Simulation summary

r2SCAN meta-GGA gives ordered LiCl0.75Br0.25 in No. 65 a calculated minimum direct band gap of 6.325 eV.
GW (G₀W₀@LDA) predicts that palladium(II) bromide (PdBr2) in No. 15 has a calculated minimum direct band gap of 1.989 eV.
HSE06 hybrid DFT gives SrPbZr2O6 in No. 123 (with the lattice vectors of SrPbTi2O6) a calculated minimum direct band gap of 4.827 eV.
DFT (PBE) predicts that ordered In0.25Ga0.75N in No. 8 ((100) plane strained biaxially by -0.5%) has a calculated minimum direct band gap of 0.859 eV. Experimentally, In0.25Ga0.75N (alloy, wurtzite, P63mc) has a band gap of 2.71 eV (film, spectroscopic ellipsometry).
revPBE predicts that 2H-gallium phosphide (+5.4% shear deformation between [0001] and [11-20]) has a calculated minimum direct band gap of 1.213 eV. In the lab, GaP (P63mc) shows a band gap of 2.19 eV (nanostructure, film, 10 K, photoluminescence excitation).
HSE06@PBE predicts that Cd2ZnS3 in P3m1 has a calculated minimum direct band gap of 2.211 eV.
rev-vdW-DF2 predicts that GaBS2 in No. 187 ((0001) plane strained biaxially by +1.2%) has a calculated minimum direct band gap of 2.232 eV.
HSE06@PBE predicts that a 2D slab of ordered W0.75Mo0.25Te2 has a calculated minimum direct band gap of 1.630 eV.
GW (G₀W₀@PBE) gives ordered Si0.5Sn0.5 in No. 166 ((11-20) plane strained biaxially by +1%) a calculated minimum direct band gap of 0.823 eV.
B3LYP predicts that GeTiO4 in No. 216 (-4.5% biaxial strain parallel to (001), zero out-of-plane strain) has a calculated minimum direct band gap of 7.004 eV.
GW (G₀W₀@PBEsol) predicts that ordered Ge0.75Si0.25 in No. 187 has a calculated minimum direct band gap of 0.805 eV.
PBE0@PBE gives Ga2AlSbAs2 in Imm2 a calculated minimum direct band gap of 1.371 eV.
HSE06 hybrid DFT predicts that ordered MoS1.25Se0.75 in No. 6 (Pm chemical order, 50% hetero-pairs) has a calculated minimum direct band gap of 1.750 eV.
HSE03 gives GaAlPAs in No. 25 a calculated minimum direct band gap of 1.965 eV.
DFT-LDA gives ordered W0.25Mo0.75O3 in No. 6 (uniaxial strain ∥ [100]: +2.4%) a calculated minimum direct band gap of 2.607 eV.
DFT (PBEsol) predicts that HfVMoN3 in No. 156 (pressurized to 4.5 GPa) has a calculated minimum direct band gap of 0.260 eV.